formula & space group & method & mean atomic volume [Å^3/atom] & expt. \\
\hline
orthorhombic IrWO$_4$ & Cmmm, No. 65 & GGA-PBEsol & 11.0 & - \\
Na2CdPb & F-43m & GGA-PBE & 26.4 & volume = 25.22 Å³/atom (diffraction) \\
trigonal SiSSe & P3m1, No. 156 & MACE-MPA-0+D3(BJ) (machine-learned potential) & 19.5 & - \\
InGaO3 & R32 & MACE-MPA-0 (machine-learned potential) & 11.6 & InGaO3 (P63/mmc): volume = 11.42 Å³/atom (diffraction) \\
orthorhombic InAlScYN$_4$ & Pmm2, No. 25 & GGA-PBEsol & 11.8 & - \\
hexagonal TiSiC$_2$ & P6$_3$mc, No. 186 & GGA-PBE & 11.9 & - \\
rhombohedral ordered CdS$_{0.2}$Se$_{0.4}$Te$_{0.4}$ & R3m, No. 160 & GGA-PBE & 31.6 & - \\
SnC3Si12 & P3m1 & MACE-MPA-0 (machine-learned potential) & 17.1 & - \\
SnSi2CGe2 & Imm2 & PET-MAD-S 1.6 (machine-learned potential) & 19.0 & - \\
monoclinic Se$_3$S$_5$ & Cm, No. 8 & PBE+D3(BJ) & 21.5 & - \\
YSc4N5 & Immm & SevenNet-l3i5+D3(BJ) (machine-learned potential) & 11.9 & - \\
monoclinic In$_4$GaBAl$_2$Sb$_8$ & Cm, No. 8 & GGA-PBEsol & 30.5 & - \\
tetragonal In$_2$SbBi & P4mm, No. 99 & vdW-DF-cx & 29.5 & - \\
monoclinic ZrHf$_2$Se$_6$ & C2/m, No. 12 & PET-MAD-S 1.6+D3(BJ) (machine-learned potential) & 25.2 & - \\
monoclinic ordered HfSe$_{0.75}$S$_{1.25}$ & Cm, No. 8 & PBE+D3(BJ) & 22.7 & - \\
orthorhombic In$_3$PAsSb & Imm2, No. 44 & PET-OMAD-S+D3(BJ) (machine-learned potential) & 28.3 & - \\